First-principles data

crystal  space group  system  experiment  theory  remark  formation energy [eV/atom]
Al4 As1 P3  Amm2  -  -  rSCAN  -  -0.7
Mo3 Re1 S8  Pmm2  -  -  optB88-vdW  doubtful: it includes the strain energy of another functional's geometry  -1.0
Ir1 Ni2 Si6  Immm  -  -  PET-OMat-S (machine-learned potential)  -  -0.4
Li2 Se2 Tl1  I4/mmm  -  -  DFT-r2SCAN  -  -0.9
Se4 Sn3 Te2  P$\bar{3}$m1  -  -  DFT-PBE  doubtful: it includes the strain energy of another functional's geometry  -0.2
Heusler MnNi2Sn  Fm-3m  -  formation enthalpy -118.8 kJ/mol (298 K, direct reaction calorimetry)  DFT-PBE  -  -0.2
Bi2 Sn1 Te4  R$\bar{3}$m  -  formation enthalpy -170.5 kJ/mol (298 K, EMF)  r2SCAN+rVV10  doubtful: it includes the strain energy of another functional's geometry  -0.3
Re2 S3 Se1  P3m1  -  -  PBE+D3(BJ)  -  -0.3
TaNbC2  Ama2  -  -  DFT-PBE  -  -0.2
indium monosulfide  I4/mcm  -  InS (Pnnm): formation enthalpy -138.1 kJ/mol, or -0.7157 eV/atom (298.15 K)  SCAN  doubtful: it includes the strain energy of another functional's geometry  -0.6
Pb1 Si3 Zr2  C2/m  -  -  DFT-PBEsol  doubtful: it includes the strain energy of another functional's geometry  -0.5
InScAl2N4  P-42m  -  -  DFT-PBEsol  -  -1.1
Mn3 O1 Sn1  R$\bar{3}$m  -  -  DFT-PBE  -  -0.3
Si4 Ta1 Ti3  Pmmm  -  -  DFT-PBE  doubtful: it includes the strain energy of another functional's geometry  -0.4
Ge2 La3 N3 O4  I$\bar{4}$m2  -  -  DFT-PBE  -  -1.8
Bi1 Nb1 O6 Sr2  Amm2  -  -  DFT (LDA)  -  -2.7
Ge4 S1 Se3  P4/mmm  -  -  DFT-PBEsol  -  -0.3
Ge1 Hf1 O8 Si2  Imm2  -  -  SevenNet-l3i5+D3(BJ) (machine-learned potential)  -  -2.6
Ni4Cu3In7  P3m1  -  -  DFT-PBEsol  doubtful  0.3
Ge1 Si1 Sn1  P3m1  -  -  DFT-PBE  -  0.1
Cu1 O6 Sc1 Zr2  I$\bar{4}$2m  -  -  SevenNet-l3i5 (machine-learned potential)  -  -2.6
Cd5Hg3Te8  Cm  -  -  PET-MAD-S 1.6 (machine-learned potential)  -  -0.4
Ga4 Ru3  C2/m  -  -  DFT-PBEsol  -  0.0
Ru3Co  Pmm2  -  -  DFT-PBEsol  -  0.1
Ga5 N6 Y1  P2/m  -  -  LAK  doubtful: it includes the strain energy of another functional's geometry  -0.4
Ca3 Ga1  Fm$\bar{3}$m  -  -  DFT-PBEsol  -  -0.1
WC-type chromium monocarbide  -  -  -  DFT-PBE  -  -0.1
Co6 Mo1 W1  P4/mmm  -  -  SevenNet-0 (machine-learned potential)  -  -0.1
Al3 As2 P1  P3m1  -  -  PET-OMAD-S+D3(BJ) (machine-learned potential)  -  -0.4
As5 In8 Sb3  Pmm2  Pmm2 ordering, 38% unlike pairs  -  PET-OMat-S (machine-learned potential)  -  -0.2
IrNiGe  P63/mmc  -  -  PET-OMat-S (machine-learned potential)  -  -0.1
C1 Ge2 Si2 Sn1  P3m1  -  -  PET-OMat-S (machine-learned potential)  doubtful: it includes the strain energy of another functional's geometry  0.3